| compound | space group | case | theory | result | experiment |
|---|---|---|---|---|---|
| hexagonal lithium phosphide | - | (11-20) biaxial strain, ε = +1% | PBEsol | Poisson's ratio from the Hill-averaged bulk and shear moduli 0.158; longitudinal sound velocity v_l (polycrystalline) 7.532 km s⁻¹; aggregate shear-wave velocity V_S 4.798 km s⁻¹; Debye temperature Θ_D from the average sound velocity 642.5 K | - |
| dicalcium nitride | No. 166 | - | r²SCAN | near-Fermi-level density of states (DOS, window half-width ≈ 0.2 eV) 0.264 states/eV per atom; mean magnitude of the group velocity on the Fermi surface 5.228 10⁵ m/s; direction-averaged ω_p 2.823 eV; ω_p (basal plane) 3.400 eV; free-carrier plasma energy in the c direction 0.886 eV; ⟨ρλ⟩ (orientational average) 32.39 10⁻¹⁶ Ω m² | plasma energy = 2.78 eV (Drude-Lorentz fit to reflectivity) |
| Al2ScBiN4 | No. 166 | - | PBEsol | heat of formation -0.84 eV atom⁻¹ | - |
| aluminum | - | - | r²SCAN | electron-phonon coupling strength λ 0.375; electron MFP at 300 K 27.10 nm | electron–phonon coupling constant = 0.42 (fcc, proximity tunnelling spectroscopy) |
| cubic boron arsenide | No. 216 | uniaxial [110] strain of -0.75% | optB88-vdW | volume 14.0 Å^3/atom | unstrained BAs (F-43m): volume = 13.63 Å³/atom (diffraction) |
| cubic magnesium silicide | - | uniaxial [001] strain of +1.5% | r²SCAN+rVV10 | E(ε) − E(0) 1.765 meV/atom; uniaxial stress (tension positive) 1.796 GPa | - |
| beta-cristobalite SiO2 | I-42d | -4.5% biaxial strain in the (110) plane | r²SCAN | E(ε) − E(0) 18.70 meV/atom; average in-plane stress (σ_xx + σ_yy)/2 (tensile > 0) -4.237 GPa | - |
| RhMoWTa | No. 216 | - | PBEsol | heat of formation -0.04 eV atom⁻¹ | - |
| LiGa | Fd-3m | - | optB86b-vdW | volume 15.0 Å^3/atom | volume = 14.54 Å³/atom (diffraction) |
| SnHfC2 | No. 115 | - | AM05 | heat of formation 0.35 eV atom⁻¹ | - |
| GeO2 | Cc | - | PBEsol | volume 16.3 Å^3/atom | GeO2 (P42/mnm): volume = 9.26 Å³/atom (diffraction) |
| Ti2CS | P63/mmc | at 5 GPa | LDA | near-Fermi-level density of states (DOS, window half-width ≈ 0.2 eV) 0.234 states/eV per atom | - |
| Ga2AlN3 | P3m1 | +1% biaxial strain in the (0001) plane | PBEsol | (0001) out-of-plane strain -0.412 % | - |
| ZrNbC2 | P4/mmm | 1 + 1 superlattice | r²SCAN | e-ph resistivity at 300 K (I ∥ ab) 31.39 uOhm cm; phonon-limited electrical resistivity ρ_c at 300 K 20.10 uOhm cm; electron-phonon coupling strength λ 0.807; electron MFP at 300 K 4.503 nm | Zr0.5Nb0.5C (alloy, Fm-3m): resistivity = 68 μΩ cm (before irradiation) |
| altaite (lead telluride) | - | - | r²SCAN | computed bandgap 1.09 eV | band gap = 0.3 eV (298 K) |
| beryllium telluride | No. 216 | - | mBJ | m_h* (harmonic average over directions) 0.325 m0 | - |